DFT results

We ran r2SCAN+rVV10 on trigonal Pd2Sb3Te (P-3m1, No. 164) and found that its magnetic moment is 0.00 Bohr magnetons per atom.

We ran r2SCAN+rVV10 on hexagonal Zr5Ge3 (P63/mcm, No. 193) and found that its density is 7.10 g/cm^3, its formation energy with respect to competing phases is -11 meV per atom, its cohesive energy (E_coh) is 6.16 eV atom⁻¹ and its D(EF) is 0.41 per eV per atom. In the lab, it shows a density of 7.29 g/cm³ (Mn5Si3 type, x-ray density).

We ran DFT-r2SCAN on interstitial O in IrSi64 (R-3m) (remark: with the framework broken) and found that its O–host binding energy for a single guest atom is 3.02 eV.

When monoclinic Ti7In3 (C2/m, No. 12) is calculated with DFT-r2SCAN, the calculated bandgap energy is 0.00 eV.

We ran DFT-r2SCAN on orthorhombic Ag2ZnScF7 (Imm2, No. 44) and found that its volume per atom is 14.0 A^3/atom.

We ran r2SCAN+rVV10 on the (100) face of monoclinic Bi4As3Se (Pm, No. 6) and found that its surface energy σ is 0.39 J/m2.

We ran DFT-r2SCAN on rhombohedral Ba3Lu4O9 (R32, No. 155) and found that its volume per atom is 16.2 A^3/atom. Measurements on Ba3Lu4O9 (R3) find a volume of 16.24 Å³/atom (diffraction).

When the (310) face of tetragonal Ta3Ga2 (P4/mbm, No. 127) is calculated with DFT-r2SCAN, the electron work function is 4.34 eV.

When tetragonal MgHgSi2As4 (I-42m, No. 121) is calculated with r2SCAN+rVV10, the shear modulus of elasticity is 31 GPa and the tensile modulus is 80 GPa.

When a substitutional arsenic impurity at the tellurium site in tetragonal CdBe4Te5 (I-4m2, No. 119) is calculated with the study of a defect (r2SCAN+rVV10, against HSE06's band edges), the defect formation energy at mid-gap under the most favorable growth conditions is -0.24 eV and the ΔHf of the defect at EF = E_VBM + Eg/2 on its energetically preferred site, in its most favorable growth limit is -0.24 eV.

When triclinic RbC4O4N3H2 (P-1, No. 2) is calculated with DFT-r2SCAN, the volume per atom is 12.1 A^3/atom.

We ran r2SCAN+rVV10 on a neutral vacancy on the cadmium sublattice in orthorhombic HgCd2Te2S (Cmc21, No. 36) (μ_Cd at the Cd-rich limit) and found that its formation energy E_f is 2.58 eV.

When monoclinic HfSe2S (P21/m, No. 11) is calculated with DFT-HSE06, the magnetic moment is 0.00 Bohr magnetons per atom.

We ran DFT-r2SCAN on the (211) face of tetragonal Ca2TiO4 (I4/mmm, No. 139) and found that its surface energy σ is 1.09 J/m2.

When rhombohedral NiHfF6 (R-3, No. 148) is calculated with r2SCAN+U, the volume per atom is 14.2 A^3/atom.

We ran DFT-r2SCAN on orthorhombic ZrCuSn (Pnma, No. 62) and found that its volume per atom is 18.6 A^3/atom.

We ran DFT-PBEsol on tetragonal V7Ga (I4/mmm, No. 139) and found that its bulk modulus K is 188 GPa.

We ran DFT-r2SCAN on K2AlF5 (P4/mmm) and found that its formation energy per atom is -3.52 eV atom⁻¹.

We ran DFT-r2SCAN on the (10-10) face of wurtzite MgTe and found that its surface energy σ is 0.35 J/m2.

We ran DFT-r2SCAN on the (010) face of orthorhombic Mn3Zn11 (Immm, No. 71) and found that its r2SCAN E_ads(H2O, molecular) is -0.37 eV.

We ran vdW-DF-cx on triclinic AsTeS2 (P1, No. 1) and found that its density is 4.09 g/cm^3 and its formation energy with respect to competing phases is 87 meV per atom.

We ran DFT-r2SCAN on tetragonal ZrAgZn (P4/nmm, No. 129) and found that its bulk modulus K is 103 GPa.

When monoclinic Ca2PtN2 (C2/m, No. 12) is calculated with r2SCAN+rVV10, the density is 6.92 g/cm^3, the formation energy with respect to competing phases is 123 meV per atom and the cohesive energy (E_coh) is 4.79 eV atom⁻¹.

We ran r2SCAN+rVV10 on trigonal ZrTeS (P-3m1, No. 164) and found that its formation energy per atom is -1.39 eV atom⁻¹.